First-principles data

In the lab, VSr2O4 (tetragonal K2NiF4-type, I4/mmm) shows an electronic permittivity of 5.93 (ceramic, 13 K, infrared reflectivity). With r2SCAN+U shifted to the HSE06 gap, we obtain for VSr2O4 in P2_1/c, no. 14 a n_∞ of 1.88, a high-frequency dielectric constant ε_∞ of 3.52, a 589 nm refractive index of 1.92, an optical birefringence (λ → ∞) of 0.049, a birefringence at a wavelength of 589 nm of 0.058 and an Abbe no. of 23.
With r2SCAN+U shifted to the HSE06 gap, we obtain for Mg8Mn3O11 in R-3m a n_∞ of 1.80, a high-frequency dielectric constant ε_∞ of 3.24, a 589 nm refractive index of 1.82, an optical birefringence (λ → ∞) of 0.010, a birefringence at a wavelength of 589 nm of 0.012 and an Abbe no. of 46.
Calculations on TiNb(PO4)3 (titanium niobium phosphate) in R3c, no. 161 with r2SCAN shifted to the HSE06 gap yield a n_∞ of 1.81, a high-frequency dielectric constant ε_∞ of 3.28, a 589 nm refractive index of 1.86, an optical birefringence (λ → ∞) of 0.019, a birefringence at a wavelength of 589 nm of 0.022 and an Abbe no. of 23.
Calculations on URbOBr4 in C2/m, no. 12 with r2SCAN+rVV10 shifted to the HSE06 gap yield a n_∞ of 1.89, a high-frequency dielectric constant ε_∞ of 3.56, a 589 nm refractive index of 1.94, an optical birefringence (λ → ∞) of 0.129, a birefringence at a wavelength of 589 nm of 0.158 and an Abbe no. of 22.
With r2SCAN shifted to the HSE06 gap, we obtain for GdCa2SbO6 in Pc, no. 7 a n_∞ of 1.89, a high-frequency dielectric constant ε_∞ of 3.57, a 589 nm refractive index of 1.92, an optical birefringence (λ → ∞) of 0.031, a birefringence at a wavelength of 589 nm of 0.032 and an Abbe no. of 47.
Calculations on PuMgO4 in P2_1/c, no. 14 with r2SCAN shifted to the HSE06 gap yield a n_∞ of 2.24, a high-frequency dielectric constant ε_∞ of 5.02, a 589 nm refractive index of 2.45, an optical birefringence (λ → ∞) of 0.150, a birefringence at a wavelength of 589 nm of 0.325 and an absorption threshold for vertical transitions at α = 1 μm⁻¹ of 2.34 eV.
With r2SCAN+rVV10 shifted to the HSE06 gap, we obtain for GaSBr in Pca21 a n_∞ of 2.11, a high-frequency dielectric constant ε_∞ of 4.47, a 589 nm refractive index of 2.19, an optical birefringence (λ → ∞) of 0.035, a birefringence at a wavelength of 589 nm of 0.043 and an Abbe no. of 20.
Calculations on SrBiO2Br in Cmcm with r2SCAN shifted to the HSE06 gap yield a n_∞ of 2.03, a high-frequency dielectric constant ε_∞ of 4.13, a 589 nm refractive index of 2.09, an optical birefringence (λ → ∞) of 0.107, a birefringence at a wavelength of 589 nm of 0.117 and an Abbe no. of 26.
Calculations on PdRbCsS2 in Imm2, no. 44 with r2SCAN+rVV10 shifted to the HSE06 gap yield a n_∞ of 2.28, a high-frequency dielectric constant ε_∞ of 5.21, a 589 nm refractive index of 2.46, an optical birefringence (λ → ∞) of 0.569, a birefringence at a wavelength of 589 nm of 0.784 and an absorption threshold for vertical transitions at α = 1 μm⁻¹ of 2.90 eV.
With r2SCAN+rVV10 shifted to the HSE06 gap, we obtain for C7H12N12O4S in P-1, no. 2 a n_∞ of 1.80, a high-frequency dielectric constant ε_∞ of 3.23, a 589 nm refractive index of 1.86, an optical birefringence (λ → ∞) of 0.448, a birefringence at a wavelength of 589 nm of 0.530 and an Abbe no. of 14.
Calculations on C15H14Cl2N2O2 in P-1 with r2SCAN+rVV10 shifted to the HSE06 gap yield a n_∞ of 1.76, a high-frequency dielectric constant ε_∞ of 3.10, a 589 nm refractive index of 1.81, an optical birefringence (λ → ∞) of 0.391, a birefringence at a wavelength of 589 nm of 0.444 and an Abbe no. of 22.
Calculations on V2NiCeO8 in P-3m1, no. 164 with r2SCAN+U shifted to the HSE06 gap yield a n_∞ of 2.11, a high-frequency dielectric constant ε_∞ of 4.46, a 589 nm refractive index of 2.20, an optical birefringence (λ → ∞) of 0.145, a birefringence at a wavelength of 589 nm of 0.145 and an Abbe no. of 16.
With r2SCAN+rVV10 shifted to the HSE06 gap, we obtain for C5H10Cl2CuN4 in P-1, no. 2 a n_∞ of 1.66, a high-frequency dielectric constant ε_∞ of 2.76, a 589 nm refractive index of 1.69, an optical birefringence (λ → ∞) of 0.202, a birefringence at a wavelength of 589 nm of 0.227 and an Abbe no. of 33.
Calculations on KSn(C2O4)F in P21/c with r2SCAN+rVV10 shifted to the HSE06 gap yield a n_∞ of 1.76, a high-frequency dielectric constant ε_∞ of 3.11, a 589 nm refractive index of 1.81, an optical birefringence (λ → ∞) of 0.326, a birefringence at a wavelength of 589 nm of 0.374 and an Abbe no. of 23.
Calculations on Sn3Sr14P12 in R3, no. 146 with r2SCAN+rVV10 shifted to the HSE06 gap yield a n_∞ of 2.94, a high-frequency dielectric constant ε_∞ of 8.66, a 589 nm refractive index of 3.48, an optical birefringence (λ → ∞) of 0.080, a birefringence at a wavelength of 589 nm of 0.071 and an absorption threshold for vertical transitions at α = 1 μm⁻¹ of 1.72 eV.
With r2SCAN+rVV10 shifted to the HSE06 gap, we obtain for BiYLi2Te4 in P2/m, no. 10 a n_∞ of 3.28, a high-frequency dielectric constant ε_∞ of 10.8, a 589 nm refractive index of 4.18, an optical birefringence (λ → ∞) of 0.144, a birefringence at a wavelength of 589 nm of 0.358 and an absorption threshold for vertical transitions at α = 1 μm⁻¹ of 2.16 eV.
With r2SCAN shifted to the HSE06 gap, we obtain for ReCdO4Br in C2/m, no. 12 a n_∞ of 1.86, a high-frequency dielectric constant ε_∞ of 3.45, a 589 nm refractive index of 1.91, an optical birefringence (λ → ∞) of 0.055, a birefringence at a wavelength of 589 nm of 0.061 and an Abbe no. of 24.
With r2SCAN+rVV10 shifted to the HSE06 gap, we obtain for C9H3FMn2O6 in C2/c, no. 15 a n_∞ of 1.74, a high-frequency dielectric constant ε_∞ of 3.03, a 589 nm refractive index of 1.78, an optical birefringence (λ → ∞) of 0.294, a birefringence at a wavelength of 589 nm of 0.323 and an Abbe no. of 26.
Calculations on ordered K1.5Na0.5ThO3 in C2/c, no. 15 with r2SCAN shifted to the HSE06 gap yield a n_∞ of 1.78, a high-frequency dielectric constant ε_∞ of 3.17, a 589 nm refractive index of 1.81, an optical birefringence (λ → ∞) of 0.055, a birefringence at a wavelength of 589 nm of 0.060 and an Abbe no. of 42.
With r2SCAN+rVV10 shifted to the HSE06 gap, we obtain for TiRb2IBr5 in I4mm, no. 107 a n_∞ of 2.10, a high-frequency dielectric constant ε_∞ of 4.40, a 589 nm refractive index of 2.44, an optical birefringence (λ → ∞) of 0.027, a birefringence at a wavelength of 589 nm of 0.137 and an absorption threshold for vertical transitions at α = 1 μm⁻¹ of 2.18 eV.
Calculations on Ti2IBr3 in Pmn21 with r2SCAN+U+rVV10 shifted to the HSE06 gap yield a n_∞ of 2.02, a high-frequency dielectric constant ε_∞ of 4.07, a 589 nm refractive index of 2.10, an optical birefringence (λ → ∞) of 0.104, a birefringence at a wavelength of 589 nm of 0.163 and an absorption threshold for vertical transitions at α = 1 μm⁻¹ of 2.75 eV.
With r2SCAN+rVV10 shifted to the HSE06 gap, we obtain for C24H28N2O6 in P-1, no. 2 a n_∞ of 1.75, a high-frequency dielectric constant ε_∞ of 3.05, a 589 nm refractive index of 1.79, an optical birefringence (λ → ∞) of 0.317, a birefringence at a wavelength of 589 nm of 0.354 and an Abbe no. of 21.
With r2SCAN+rVV10 shifted to the HSE06 gap, we obtain for PbSiH2F8 in C2/m, no. 12 a n_∞ of 1.52, a high-frequency dielectric constant ε_∞ of 2.31, a 589 nm refractive index of 1.53, an optical birefringence (λ → ∞) of 0.071, a birefringence at a wavelength of 589 nm of 0.073 and an Abbe no. of 61.
Calculations on ScCuS2 in R3m, no. 160 with r2SCAN shifted to the HSE06 gap yield a n_∞ of 2.80, a high-frequency dielectric constant ε_∞ of 7.81, a 589 nm refractive index of 3.19, an optical birefringence (λ → ∞) of 0.128, a birefringence at a wavelength of 589 nm of 0.099 and an absorption threshold for vertical transitions at α = 1 μm⁻¹ of 2.68 eV.
With r2SCAN+rVV10 shifted to the HSE06 gap, we obtain for Rb3FrS2 in P-4m2, no. 115 a n_∞ of 1.83, a high-frequency dielectric constant ε_∞ of 3.36, a 589 nm refractive index of 1.92, an optical birefringence (λ → ∞) of 0.003, a birefringence at a wavelength of 589 nm of 0.004 and an absorption threshold for vertical transitions at α = 1 μm⁻¹ of 3.23 eV.
With r2SCAN+rVV10 shifted to the HSE06 gap, we obtain for NaH2ICl8 in C2/m, no. 12 a n_∞ of 2.07, a high-frequency dielectric constant ε_∞ of 4.29, a 589 nm refractive index of 2.24, an optical birefringence (λ → ∞) of 0.046, a birefringence at a wavelength of 589 nm of 0.045 and an Abbe no. of 7.1.
With r2SCAN+rVV10 shifted to the HSE06 gap, we obtain for C10H12N2OS2 in P-1, no. 2 a n_∞ of 1.96, a high-frequency dielectric constant ε_∞ of 3.83, a 589 nm refractive index of 2.11, an optical birefringence (λ → ∞) of 0.759, a birefringence at a wavelength of 589 nm of 1.036 and an absorption threshold for vertical transitions at α = 1 μm⁻¹ of 3.26 eV.
With r2SCAN+U shifted to the HSE06 gap, we obtain for USr2NaF8 in I4/mmm, no. 139 a n_∞ of 1.51, a high-frequency dielectric constant ε_∞ of 2.28, a 589 nm refractive index of 1.53, an optical birefringence (λ → ∞) of 0.004, a birefringence at a wavelength of 589 nm of 0.004 and an absorption threshold for vertical transitions at α = 1 μm⁻¹ of 3.38 eV.
Calculations on MoPdRb2S4 in Fddd, no. 70 with r2SCAN+rVV10 shifted to the HSE06 gap yield a n_∞ of 2.57, a high-frequency dielectric constant ε_∞ of 6.61, a 589 nm refractive index of 2.91, an optical birefringence (λ → ∞) of 0.421, a birefringence at a wavelength of 589 nm of 1.163 and an absorption threshold for vertical transitions at α = 1 μm⁻¹ of 1.58 eV.
With r2SCAN+U+rVV10 shifted to the HSE06 gap, we obtain for MnSb2F8 in C2/m a n_∞ of 1.68, a high-frequency dielectric constant ε_∞ of 2.81, a 589 nm refractive index of 1.70, an optical birefringence (λ → ∞) of 0.069, a birefringence at a wavelength of 589 nm of 0.075 and an Abbe no. of 36.
As measured, CsNO3 (P31) has a refractive index of 1.55 (hexagonal). With r2SCAN shifted to the HSE06 gap, we obtain for phase II caesium nitrate a n_∞ of 1.60, a high-frequency dielectric constant ε_∞ of 2.57, a 589 nm refractive index of 1.62, an optical birefringence (λ → ∞) of 0.002, a birefringence at a wavelength of 589 nm of 0.002 and an Abbe no. of 48.
Calculations on Zn2CdRb2S4 in C2/m, no. 12 with r2SCAN+rVV10 shifted to the HSE06 gap yield a n_∞ of 2.17, a high-frequency dielectric constant ε_∞ of 4.69, a 589 nm refractive index of 2.25, an optical birefringence (λ → ∞) of 0.070, a birefringence at a wavelength of 589 nm of 0.084 and an Abbe no. of 18.